formula	symmetry	case	functional	remark	result	measured
FeCoNi2	Pmm2	-	PBEsol	-	longest center-to-vertex distance in the Co coordination polyhedron 2.479 Å	-
AgNaS	Cmcm, No. 63	-	PET-OMAD-S (machine-learned potential)	-	arithmetic mean of the Voigt and Reuss shear moduli 14.79 GPa; E_VRH 37.36 GPa; highest phonon frequency at q = 0 for the cell used in the calculation 329.8 cm⁻¹; ν_H 0.263; longitudinal acoustic velocity (polycrystalline average) 3.239 km/s; polycrystalline transverse sound velocity 1.836 km/s	-
ZrTi3S8	C222	-	PBE	-	density of states N(E) averaged over approximately E_F ± 0.4 eV 0.203 states/eV per atom	-
WMoCSi	Pmm2, No. 25	-	PBE	-	volume per atom 13.0 Å3/atom	-
TaPt4S10	C2/m, No. 12	-	vdW-DF-cx	doubtful	density of states N(E) averaged over approximately E_F ± 0.4 eV 0.265 states/eV per atom	-
Al2AsP	P3m1, No. 156	+3% (10-10) biaxial strain	PBE+D3	-	calculated energy band gap 1.36 eV	-
SnPtSe4	-	two-dimensional crystal, -1% in-plane biaxial strain	PBEsol	-	E(ε) − E(0) 2.298 meV/atom; average in-plane stress (tensile positive) -0.897 N/m	-
Sc2AlIn3N6	P1, No. 1	-1.5% (010) biaxial strain	PBE	-	volume per atom 14.3 Å3/atom	-
wurtzite indium phosphide	-	at 0.5 GPa	GFN1-xTB (tight binding)	without LO-TO splitting	highest phonon wavenumber at q = 0 (without LO–TO splitting) 340 cm⁻¹	InP (zinc blende, F-43m) at ambient pressure: highest zone-centre phonon = 302 cm⁻¹ (confocal micro-Raman)
Zn6S5Se	P-4m2, No. 115	+4.5% [110] uniaxial strain	PBEsol	-	volume per atom 19.9 Å3/atom	-
Hf2NbO6	P-3m1	-0.75% uniaxial strain along [1-100]	PBEsol	-	calculated energy band gap 0.00 eV	-
cadmium pyroborate	P-1, No. 2	+1% (010) biaxial strain	PBE	-	unit-cell parameter a 3.560 Å; unit cell dimension b 6.403 Å; c-axis lattice parameter 10.18 Å; calculated density 4.873 g/cm³; average nearest-neighbour interatomic distance 1.569 Å; minimum first-shell coordination distance d_min of Cd 2.240 Å	Cd2B2O5 (P-1): a = 3.449, b = 6.36, c = 9.95 Å (X-ray structure determination, on the paper's own axes)
CuAl	R-3m, No. 166	-	SevenNet-0 (machine-learned potential)	-	arithmetic mean of the Voigt and Reuss shear moduli 31.36 GPa; E_VRH 85.87 GPa; elastic stiffness coefficient c11 124.3 GPa; elastic stiffness coefficient c12 81.55 GPa; elastic stiffness coefficient c13 95.82 GPa; elastic stiffness coefficient c33 247.0 GPa	CuAl (C2/m): Young's modulus = 155 GPa
SiGe	Pmna, No. 53	-	Tersoff (force field)	-	volume per atom 21.3 Å3/atom	-
nickel bromide	-	two-dimensional crystal, +1% in-plane uniaxial strain perpendicular to the shortest lattice vector	PBEsol	-	net magnetization 0.67 μB per atom	-
cubic perovskite CaSnO3	Pm-3m	-	LAK	-	arithmetic mean of the Voigt and Reuss shear moduli 92.84 GPa; E_VRH 235.6 GPa; elastic stiffness coefficient c11 322.1 GPa; elastic stiffness coefficient c12 93.65 GPa; elastic stiffness coefficient c44 80.81 GPa	CaSnO3 (Pnma): shear modulus = 89.3 GPa (powder, ultrasonic interferometry)
CuMnSb	I-4m2	-	LDA	-	density of states N(E) averaged over approximately E_F ± 0.4 eV 0.453 states/eV per atom; maximum atom-resolved spin moment 3.697 μB	CuMnSb (cubic half-Heusler, F-43m): ordered moment = 3.9 μB (for Mn)
TaNb	Cmmm, No. 65	with the lattice vectors of TaW	PBE	without LO-TO splitting	highest phonon wavenumber at q = 0 (without LO–TO splitting) 185 cm⁻¹	-
ZrSi3C2Ge2	P3m1, No. 156	-	LDA	-	density of states N(E) averaged over approximately E_F ± 0.2 eV 0.371 states/eV per atom	-
FeIrNi2	Pmm2, No. 25	at 12 GPa	PW91	-	calculated energy band gap 0.00 eV	-
TaRuCN	R3m, No. 160	-	WC	doubtful: the gap is so narrow that the bands may be inverted	m_h* (harmonic average over directions) 0.074 m_e	-
hexagonal zinc telluride	P63mc, No. 186	-	PBEsol	doubtful	direction-averaged optical dielectric constant 8.746; directionally averaged long-wavelength refractive index 2.957	ZnTe (cubic, point group -43m, F-43m): refractive index = 2.93 (single crystal, at 690 nm); ZnTe (zincblende, F-43m): electronic permittivity = 7.3
W3Re	Immm, No. 71	-	PBEsol	without LO-TO splitting	highest phonon wavenumber at q = 0 (without LO–TO splitting) 220 cm⁻¹	-
MoAg	Cmmm, No. 65	-	r2SCAN	without LO-TO splitting	highest phonon wavenumber at q = 0 (without LO–TO splitting) 204 cm⁻¹	-
In2Al3N5	R3m	+2% biaxial strain in the (0001) plane	PBEsol	-	out-of-plane strain ε_⊥ for the (0001) orientation -0.957 %	-
GeSi3O8	Fmm2, No. 42	-	r2SCAN	doubtful	m_h* (harmonic average over directions) 1.643 m_e	-
ZrSiS	P4/nmm	+0.5% biaxial strain in the (001) plane	LDA	without LO-TO splitting	highest phonon wavenumber at q = 0 (without LO–TO splitting) 359 cm⁻¹	unstrained ZrSiS (tetragonal PbFCl-type, P4/nmm): highest zone-centre phonon = 347 cm⁻¹ (single crystal, 300 K, Raman spectroscopy)
HfTa4NbC6	P3m1, No. 156	-	optB88-vdW	-	volume per atom 11.5 Å3/atom	-
ZrTa3Si4	Pmm2, No. 25	-	rev-vdW-DF2	-	density of states N(E) averaged over approximately E_F ± 0.2 eV 0.451 states/eV per atom	-
PbAsO3	Fm-3m, No. 225	-	HSE06@PBE	-	calculated minimum vertical band gap 2.064 eV	-
Fe3Co4Pt	Cmmm	+2.4% uniaxial strain along [001]	PBEsol	-	unit-cell parameter a 5.899 Å; unit cell dimension b 7.949 Å; c-axis lattice parameter 3.981 Å; calculated density 10.65 g/cm³; average nearest-neighbour interatomic distance 2.440 Å; minimum first-shell coordination distance d_min of Pt 2.475 Å	-
ScGaAl2O6	R3, No. 146	-	MACE-MPA-0 (machine-learned potential)	without LO-TO splitting	highest phonon wavenumber at q = 0 (without LO–TO splitting) 687 cm⁻¹	-